## 6H-CdI2 in P-3m1, sheet, 3 layers
revPBE+D3(BJ) results
ionization energy: 6.25 eV

## K₄HgP₂(11-20) in R-3m, #166, t_film = 5.6 Å
DFT-PBEsol results
ionization energy: 2.15 eV

## Zn₅S₂Se₂Te(100) in Imm2, #44, t_film = 6.0 Å
optB88-vdW results
ionization energy: 5.35 eV

## wurtzite ZnS in P63mc, (11-20) surface, 7.7 Å film
DFT-PBE results
ionization energy: 6.22 eV
experimental value: ZnS (phase not stated): ionisation energy 7.5 eV (photothreshold)

## CsI3 in Pnma, (010) surface, 10.2 Å film
DFT-PBEsol results
ionization energy: 5.60 eV

## CaYAsS in P4/mmm, (110) surface, 8.5 Å film
DFT-PBEsol results
ionization energy: 3.95 eV

## LiAlO2 in P41212, (001) surface, 9.4 Å film
PBEsol+D3 results
ionization energy: 6.32 eV

## In₂TeS(110) in Pmn2₁, #31, t_film = 7.8 Å
DFT-PBE results
ionization energy: 5.41 eV

## MoWSe₄, nanosheet
DFT-HSE06 results
ionization energy: 5.61 eV

## theta-alumina(001), t_film = 10.9 Å
PBE+D4 results
ionization energy: 6.57 eV

## lithium oxide (Li₂O) in Fm-3m, #225, (110) surface, t_film = 14.7 Å
HSE06@PBE results
ionization energy: 6.16 eV

## CaSrF4 in R-3m, (11-20) surface, 4.0 Å film
PBE+D3(BJ) results
ionization energy: 6.75 eV

## magnesium phosphide (Mg₃P₂) in P-3m1, #164, (11-20) surface, t_film = 12.4 Å
PBEsol+D3 results
ionization energy: 4.16 eV

## gallium antimonide (GaSb), (110) surface, t_film = 13.0 Å
SCAN results
ionization energy: 4.61 eV
experimental value: ionisation energy 4.91 eV ((110) face)

## Si₃GeC₂(010) in Cc, #9, t_film = 10.1 Å
MS2 results
ionization energy: 4.96 eV

## Cd₂ZnSeTe₂(11-20) in P3m1, #156, t_film = 8.8 Å
WC results
ionization energy: 5.35 eV

## GaInAlN₃(100) in C2/m, #12, t_film = 15.0 Å
DFT-r2SCAN results
ionization energy: 6.73 eV

## Pb2STe in R-3m, (11-20) surface, 8.7 Å film
DFT (LDA) results
ionization energy: 4.84 eV

## SiCO₄(110) in C222₁, #20, t_film = 9.0 Å
DFT-PBE results
ionization energy: 8.99 eV

## InAl2P3 in P3m1, (11-20) surface, 4.0 Å film
DFT-PBEsol results
ionization energy: 5.85 eV

## KNaTe(001) in Pnma, #62, t_film = 18.5 Å
DFT-r2SCAN results
ionization energy: 3.66 eV

## Hg₂AsI(11-20) in R3m, #160, t_film = 9.0 Å
DFT-PBEsol results
ionization energy: 5.26 eV

## Cs₂TiCl₄Br₂(110) in Imm2, #44, t_film = 18.0 Å
revTPSS results
ionization energy: 6.17 eV

## MgZnTe₂(11-20) in R3m, #160, t_film = 11.0 Å
DFT-PBEsol results
ionization energy: 5.46 eV